At the PET-OMat-S (machine-learned potential) level, CoRuPt2Ni3 in Imm2 shows a shear modulus (Hill average) of 94.55 GPa, a Young's modulus (Hill average) of 246.8 GPa, a highest zone-centre vibration of the computed cell of 239.7 cm⁻¹, an energy of mixing from CoPt3Ni3 and CoRu3Ni3 in the Imm2 structure of 3.114 meV/atom, a Poisson's ratio (Hill average) of 0.305 and a longitudinal speed of sound in a polycrystal of 4.994 km/s.

According to r2SCAN+SOC, the (110) surface of PtSi in I4/mcm (11.6 Å film) has a work function of 4.32 eV. In experiments on PtSi (Pnma), the work function is 4.97 eV.

According to HSEsol, the (010) surface of SrAu2Sn2 in P21/m (4.6 Å film) (remark: doubtful: it includes the strain energy of another functional's geometry) has a surface energy of 0.69 J/m².

According to PBEsol, a neutral vacant O site (Va_O) (site 2 of 3) in Bi2Sr2O5 in P21/c (36-atom cell, from the pure elements) has a defect formation energy of 3.41 eV.

According to r2SCAN, a Pb substitutional on Ag (Pb_Ag) in SnAg3Y3Se8 in R-3m (1 in 6) has a lattice constant a of 8.221 Å, a lattice constant c of 20.03 Å, a mean distance from the doped site to its 6 nearest neighbours of 3.013 Å and a change in volume per atom of 2.276 %.

According to N12, a neutral vacant In site (Va_In) (12-fold site) in In5CoHf in P4/mmm (28-atom cell) has a density of states within about 0.4 eV of the Fermi level of 0.479 states/eV per atom.

According to HSE06, a (001) film of CdNaRbO2 (about 7 Å thick (on the ordered crystal's own axes)) has an electron affinity of 1.83 eV.

At the HISS level, N substituting for C in Ti4NbC4 in I4/m (1 in 16) shows a density of states within about 0.4 eV of the Fermi level of 0.273 states/eV per atom.

According to vdW-DF2, the (11-20) surface of MnPdS2 in R-3m (4.7 Å film) (remark: doubtful: it includes the strain energy of another functional's geometry) has a surface energy of 0.61 J/m².

According to HSE06, a (100)-oriented Fe2Ba2OSe2F2 surface in I4/mmm (8.2 Å film) (remark: doubtful: it includes the strain energy of another functional's geometry) has a surface energy of 0.86 J/m².

At the PET-OMat-S (machine-learned potential) level, Ni2Ir8V in C2/m shows a bulk modulus of 301 GPa.

According to PBEsol, InZr6Sb in Pm-3 has a volume of 21.6 Å³ per atom.

According to HSE06, a neutral vacant Zn site (Va_Zn) (site 1 of 3) in Zn6Sr5 in Cmmm (33-atom cell, Sr-rich) (remark: doubtful: it includes the strain energy of another functional's geometry) has a defect formation energy of 0.29 eV.

According to PBEsol, rock-salt InAs in Fm-3m has a density of states within about 0.4 eV of the Fermi level of 0.555 states/eV per atom.

According to r2SCAN, Mg substituting for Zn in Hg2Zn2Se3Te in P-4m2 (1 in 8) has a calculated gap between filled and empty levels of 0.176 eV.

According to GW (G₀W₀@r2SCAN), a sheet of Mo2S2SeTe has a calculated widest gap near the Fermi level of 2.218 eV and a calculated gap between filled and empty levels of 2.218 eV.

At the r2SCAN level, a (11-20)-oriented Cu3NiCo surface in R3m (3.7 Å film) shows a work function of 4.42 eV.

At the N12 level, a Hg substitutional on Zn (Hg_Zn) (site 2 of 3) in Zn3Cd2Mg3Se8 in Pm (1 in 6) shows a calculated widest gap near the Fermi level of 1.158 eV and a calculated gap between filled and empty levels of 1.158 eV.

According to PBEsol, Al4NP2As in Pmm2 has a calculated band gap of 0.76 eV.

According to HSE06, Sr4LiB3N6 in Im-3m has a volume of 14.8 Å³ per atom. As measured, it has a volume of 14.80 Å³/atom (diffraction).

According to PBEsol, a (110)-oriented HgDy surface in Pm-3m (7.8 Å film) has a work function of 3.46 eV.

At the HSE06 level, the (010) surface of Au4ZnGe in Fddd (6.7 Å film) shows a calculated band gap of 0.00 eV.

According to SCAN+rVV10, Ba9Bi2AsO3 in P-3m1 (remark: doubtful: it includes the strain energy of another functional's geometry) has an energy of mixing from Ba3BiO and Ba3AsO in the Pm-3m structure of 3.609 meV/atom.

At the HSE06 level, a Hg substitutional on Ga (Hg_Ga) (site 2 of 3) in AlGaO3 in Cm (1 in 9) shows a calculated widest gap near the Fermi level of 2.379 eV, a calculated gap between filled and empty levels of 1.476 eV, a net spin moment of the cell of 1 μB and a largest spin moment on one atom of 0.251 μB. Measurements on AlGaO3 (alloy, R-3c) find a band gap of 6.45 eV (film, XPS energy-loss onset).